Calculated properties

- ZrScFe7 (space group Cm): PBEsol DOS within ~0.2 eV of EF 0.848 states/eV per atom, degree of spin polarisation around EF -8.50 %, highest spin moment of any atom 2.163 Bohr magnetons
- Al1 Ni1 (space group C2/m, #12), biaxial ε∥ = +1.5%, (001) plane: PBEsol DOS within ~0.2 eV of EF 0.429 states/eV per atom, strain energy per atom 5.230 meV atom⁻¹, ⟨σ∥⟩ (tension positive) 4.429 GPa
- Ag2 Cu5 Ni1 (space group Pmmm, #47): r²SCAN DOS within ~0.2 eV of EF 0.343 states/eV per atom
- Ca1 Pt4 Sb4 Sr1 (space group P4mm, #99), biaxial ε∥ = +4.5%, (001) plane: r²SCAN (remark: doubtful) DOS within ~0.2 eV of EF 0.504 states/eV per atom, strain energy per atom 22.81 meV atom⁻¹
- Zr2Mn (space group I4/mmm): TPSS DOS within ~0.2 eV of EF 1.254 states/eV per atom, average Fermi velocity 2.587 10⁵ m/s
- Co1 Ti1 (space group Pm-3m, #221), +2% (110) biaxial strain, out-of-plane dimension fixed: r²SCAN DOS within ~0.2 eV of EF 0.558 states/eV per atom, average Fermi velocity 4.270 10⁵ m/s, degree of spin polarisation around EF 66.89 %, highest spin moment of any atom 1.498 Bohr magnetons
- Y2PbSi (space group Amm2): r²SCAN DOS within ~0.2 eV of EF 0.483 states/eV per atom, average Fermi velocity 4.867 10⁵ m/s, isotropic shear modulus μ (Hill approximation) 44.63 GPa, Hill Young's modulus EH 111.5 GPa, Hill-averaged Poisson ratio 0.249, isotropic aggregate VP 4.447 km s⁻¹
- CoPd3 (space group R-3m), at 5 GPa: PBEsol DOS within ~0.2 eV of EF 1.062 states/eV per atom, average Fermi velocity 3.586 10⁵ m/s, degree of spin polarisation around EF -47.14 %, highest spin moment of any atom 1.990 Bohr magnetons, orbital contribution to the magnetic moment of the most magnetic element 0.110 Bohr magnetons [experimental value: CoPd3 (alloy, Fm-3m) at ambient pressure: ordered moment 2 μB (for Co, neutron diffuse scattering)]
- Ge1 Ti1 Y1 (space group P4/nmm, #129): LDA DOS within ~0.2 eV of EF 1.080 states/eV per atom
- S2 Ta1, two-dimensional (2D) nanosheet, uniaxially strained in-plane by +2.4%, normal to a shortest lattice vector: PBEsol DOS within ~0.2 eV of EF 0.767 states/eV per atom, strain energy per atom 5.886 meV atom⁻¹, uniaxial stress (tension positive) 2.574 N/m
- Ag1 Cu3 Ge4 Zr2 (space group C222, #21): PBEsol DOS within ~0.2 eV of EF 0.339 states/eV per atom
- Cd1 O1 Zr3 (space group Cmcm, #63): HSE06 DOS within ~0.2 eV of EF 0.419 states/eV per atom
- Au3 Ta2 (space group I4/mmm, #139), ε_[100] = +1%, uniaxial: PBEsol DOS within ~0.2 eV of EF 0.594 states/eV per atom, strain energy per atom 1.067 meV atom⁻¹, uniaxial stress (+ tensile, − compressive) 2.086 GPa
- Al1 Cu1 Pt1 Ti1 (space group F-43m, #216): PBEsol DOS within ~0.2 eV of EF 0.410 states/eV per atom, average Fermi velocity 2.621 10⁵ m/s, isotropic shear modulus μ (Hill approximation) 44.20 GPa, Hill Young's modulus EH 122.6 GPa, Hill-averaged Poisson ratio 0.386
- S1 Te1 Ti1 (space group P3m1, #156), biaxial ε∥ = +2.4%, (0001) plane: rev-vdW-DF2 DOS within ~0.2 eV of EF 0.481 states/eV per atom, strain energy per atom 7.978 meV atom⁻¹, ⟨σ∥⟩ (tension positive) 2.545 GPa
- Ti2Fe2Rh2InAl (space group P-4m2): AM05 DOS within ~0.2 eV of EF 0.185 states/eV per atom
- A7 P (space group R-3m, #166): r2SCAN+rVV10 DOS within ~0.2 eV of EF 0.137 states/eV per atom
- Fe1 Sc2 Ta1 (space group Imm2, #44): OFR2 DOS within ~0.2 eV of EF 0.627 states/eV per atom, average Fermi velocity 3.249 10⁵ m/s
- C2 Nb3 (space group Cmcm, #63): PBEsol DOS within ~0.2 eV of EF 0.402 states/eV per atom
- Co2 Fe4 Ni1 Pd1 (space group P4mm, #99): PBEsol DOS within ~0.2 eV of EF 0.948 states/eV per atom, degree of spin polarisation around EF -68.23 %, highest spin moment of any atom 2.823 Bohr magnetons
- Mo1 N2 V1 (space group Pmma, #51): PBEsol DOS within ~0.2 eV of EF 0.481 states/eV per atom
- As2 Au4 Ca1 (space group R-3m, #166), in the CaAu4Sb2 lattice: r²SCAN DOS within ~0.2 eV of EF 0.160 states/eV per atom
- In1 Rh4 Sc2 Zn1 (space group R-3m, #166): MS-B86bl DOS within ~0.2 eV of EF 0.334 states/eV per atom
- Pd3AuSn6 (space group R-3m): r²SCAN DOS within ~0.2 eV of EF 0.316 states/eV per atom